Calculated properties

Compound, Space group, Case, lab value, Method, Remark, Highest Γ-point phonon frequency [cm^-1]
NbAlC2, P3m1, -, -, PET-OMat-S (machine-learned potential), without LO-TO splitting, 670
wolframite-type ScTaO4, P2/c, -, -, PBEsol, without LO-TO splitting, 818
NbP, I41md, -, "highest zone-centre phonon 389.2 cm⁻¹ (non-centrosymmetric body-centred tetragonal (NbAs type), single crystal, 300 K, polarized micro-Raman)", PBEsol, without LO-TO splitting, 391
hcp Zr, -, pressurized to 6 GPa, -, optB86b-vdW, without LO-TO splitting, 187
CdZn2S2Te, P3m1, -, -, PET-OMAD-S (machine-learned potential), without LO-TO splitting, 316
antifluorite Li2Se, Fm-3m, -, -, PBEsol, without LO-TO splitting, 352
Ta2NbN3, R32, -, -, PBEsol, without LO-TO splitting, 582
InB3N4, P-43m, -, -, PBEsol, without LO-TO splitting, 994
rock-salt CsH, Fm-3m, -, -, PBEsol, without LO-TO splitting, 403
NaNCO, R3m, -, -, PBEsol, without LO-TO splitting, 2282
Hf2VN3, P-3m1, -, -, PET-MAD-S 1.6 (machine-learned potential), without LO-TO splitting, 580
HfMoN2, P-6m2, in the unit cell of HfNbN2, -, r²SCAN, without LO-TO splitting, 490
zinc-blende GaSb, -, pressurized to 4 GPa, "GaSb (zinc blende, F-43m) at ambient pressure: highest zone-centre phonon 225.6 cm⁻¹ (Raman scattering)", PBEsol, without LO-TO splitting, 241
half-Heusler MgCuBi, -, -, -, PET-OMAD-S (machine-learned potential), without LO-TO splitting, 193
K4ZnP2, R-3m, -, "highest zone-centre phonon 415 cm⁻¹ (powder, far-infrared absorption)", PBEsol, without LO-TO splitting, 412
D022 TaAl3, I4/mmm, -1.2% isotropic strain within the (110) plane, -, PET-OMAD-S (machine-learned potential), without LO-TO splitting, 369
Zr2RuB, P63/mmc, -, -, PBEsol, without LO-TO splitting, 518
Co2ZrSi2, I4/mmm, pressurized to 15 GPa, -, PET-OMAD-S (machine-learned potential), without LO-TO splitting, 578
Li2O, Fm-3m, -, "highest zone-centre phonon 520 cm⁻¹ (antifluorite, powder, Raman spectroscopy)", PBEsol, without LO-TO splitting, 539
LuBi2O4Cl, P4/mmm, -, -, PBEsol, without LO-TO splitting, 542
hcp Ag, -, +0.5% isotropic strain within the (0001) plane, -, EAM (force field), without LO-TO splitting, 172
rock-salt CsCl, Fm-3m, -, "CsCl (Pm-3m): highest zone-centre phonon 101 cm⁻¹ (film, far-infrared transmission)", PBEsol, without LO-TO splitting, 98
TiTaW2, P4/mmm, -, -, PBEsol, without LO-TO splitting, 268
CaSnN2, R-3m, -, -, PBEsol, without LO-TO splitting, 791
cubic NiP2, -, -, -, PBEsol, "doubtful: differences from other cells or methods may come from unequal k-meshes, smearings or other settings; without LO-TO splitting", 475
Ni2AgIn, Fm-3m, -, -, PBEsol, without LO-TO splitting, 216
wurtzite ZnS, P63mc, pressurized to 5 GPa, "ZnS (F-43m) at ambient pressure: highest zone-centre phonon 278 cm⁻¹ (at 16 K, by Raman scattering)", PET-OMAD-S (machine-learned potential), without LO-TO splitting, 368
RuSe2, Pnnm, -, -, PBEsol, without LO-TO splitting, 289
TiWRuAl, F-43m, -, -, PET-MAD-S 1.6 (machine-learned potential), without LO-TO splitting, 307
InGa2P2As, P3m1, -, -, GFN1-xTB (tight binding), without LO-TO splitting, 357
TiNbAl2, I-4m2, -, -, SevenNet-0 (machine-learned potential), without LO-TO splitting, 316
TiTaN2, P-3m1, -, -, MACE-MPA-0 (machine-learned potential), without LO-TO splitting, 463